With LDA (VWN), we obtain for Te<sub>2</sub>Se (P6<sub>3</sub>mc, No. 186) an average electron effective mass of 0.09 m₀.
As measured, CuBS2 (I-42d) has an optical gap of 3.61 eV (at an unstated temperature, by diffuse reflectance, on a powder). Calculations on CuBS2 (I-42d) with DD-r2SCANH yield a computed largest E<sub>g</sub> near the Fermi energy of 2.826 eV and a computed energy gap between occupied and unoccupied states of 2.826 eV.
With r2SCAN, we obtain for a neutral N vacancy (site 7 of 8) in YInAl6N8 (Pm) (32-atom cell) a computed largest E<sub>g</sub> near the Fermi energy of 1.473 eV and a computed energy gap between occupied and unoccupied states of 0.000 eV.
With r2SCAN+SOC, we obtain for AuPd<sub>2</sub>InSn<sub>2</sub>(10-10) surface (P-3m1, No. 164) (thickness t = 15.9 Å) a computed band gap E<sub>g</sub> of 0.0 eV.
Calculations on the (001) surface of Pt2Ag (P21/m) (8.3 Å film) with HISS+SOC (remark: doubtful: it includes the strain energy of another functional's geometry) yield a surface energy of 1.4 J/m2.
Calculations on the (110) surface of Li2O (Fm-3m) (11.3 Å film) with SCAN yield an IP of 5.2 eV.
With PET-OMat-S (machine-learned potential), we obtain for CaPdAs2 (Cmcm) (remark: without LO-TO splitting) an ω<sub>max</sub>(Γ) of 253 cm^-1.
With r2SCAN+D3(BJ), we obtain for a two-dimensional structure of InGaS<sub>2</sub>Se (Cmc2<sub>1</sub>, No. 36) (layer number N = 1) a cleaving energy of 0.3 J/m2.
With PBEsol, we obtain for LaAgW<sub>2</sub>O<sub>8</sub> (I-4, No. 82) (remark: doubtful) a harmonic mean of the directional hole effective masses of 5.700 m₀.
Calculations on the (001) surface of AgGaOS (P21/c) (11.6 Å film) with vdW-DF2 (remark: doubtful: it includes the strain energy of another functional's geometry) yield a surface energy of 0.5 J/m2.
With PET-OMat-S (machine-learned potential), we obtain for Hf5In (P4/mmm) a bulk modulus of 88 GPa.
Calculations on a neutral vacant Te site in K<sub>2</sub>BeGeTe<sub>4</sub> (I-4, No. 82) (supercell of 32 atoms) with HSE06 yield an average outward displacement of the defect's nearest neighbors of 0.146 Å and a largest displacement of a host atom of 0.669 Å.
Calculations on CdHg<sub>3</sub>Sn<sub>2</sub>Si<sub>2</sub>P<sub>8</sub> (C2, No. 5) with PBEsol yield an energy of mixing ΔE<sub>mix</sub> (reference states: Hg<sub>2</sub>SnSiP<sub>4</sub> and Cd<sub>2</sub>SnSiP<sub>4</sub>, both in space group Ama2) of -0.532 meV/atom.
With PBEsol, we obtain for YNi<sub>4</sub>ZnSn<sub>2</sub>(11-20) surface (R-3m, No. 166) (thickness t = 4.2 Å) a density of states within about 0.2 eV of the Fermi energy of 0.893 states/eV per atom.
With HSE06, we obtain for a neutral Zn-on-Pd antisite (next to 4 Pd, 4 Ti and 6 Zn) in TiPd<sub>2</sub>Zn<sub>3</sub> (P4mm, No. 99) (relative to the pure elements, supercell of 24 atoms) (remark: doubtful: it includes the strain energy of another functional's geometry) a formation energy E<sub>f</sub> of 1.4 eV.
With SCAN+rVV10, we obtain for a Si-for-N substitution (site 2 of 5) in ordered Sc<sub>0.875</sub>In<sub>0.125</sub>N (Pmmm, No. 47) (1 of 16 replaced) a computed energy gap between occupied and unoccupied states of 0.000 eV.
Calculations on a neutral vacant Ga site (9-fold site) in BaMg<sub>6</sub>Ga<sub>4</sub> (P-6m2, No. 187) (relative to the pure elements, supercell of 33 atoms) with MACE-MPA-0 (machine-learned potential) yield a formation energy E<sub>f</sub> of 1.3 eV.
Calculations on Ba3IrO6 (C2/m) with MACE-MPA-0 (machine-learned potential) (remark: not the ground state; without LO-TO splitting) yield an ω<sub>max</sub>(Γ) of 657 cm^-1.
With r2SCAN+D3(BJ), we obtain for Ta substituting for V in 1T-VTe2 (P-3m1) (1 in 9) a unit-cell parameter a of 3.723 Å, a c-axis length of 6.472 Å, an average distance from the dopant site to its 6 nearest neighbors of 2.768 Å and a ΔV<sub>atom</sub>/V<sub>atom</sub> of 1.050 %.
With PET-OMat-S (machine-learned potential), we obtain for Ba<sub>2</sub>UNiO<sub>6</sub> (Fm-3m, No. 225) a mean atomic volume of 15 Å^3/atom.
Calculations on a neutral vacant Ga site (site 5 of 5) in InGa<sub>5</sub>As<sub>3</sub>Sb<sub>3</sub> (Pmm2, No. 25) (relative to the pure elements, supercell of 24 atoms) with LDA (remark: doubtful: it includes the strain energy of another functional's geometry) yield a formation energy E<sub>f</sub> of 3.3 eV.
Calculations on AgBC4P3N (R3m) with PET-MAD-S 1.6 (machine-learned potential) yield a formation energy from the elements of 0.8 eV atom⁻¹.
Calculations on a N-for-S substitution in UPS (P4/nmm, No. 129) (1 of 8 replaced) with r2SCAN yield a density of states within about 0.4 eV of the Fermi energy of 0.770 states/eV per atom, a near-E<sub>F</sub> spin polarization of 80.87 %, a total spin moment m<sub>s</sub> of the cell of 20.28 μ_B and a largest atomic spin magnetic moment of 2.527 μ_B.
Calculations on the (100) surface of ZrNi5B2 (Immm) (8.4 Å film) with r2SCAN+rVV10 yield a computed band gap E<sub>g</sub> of 0.0 eV.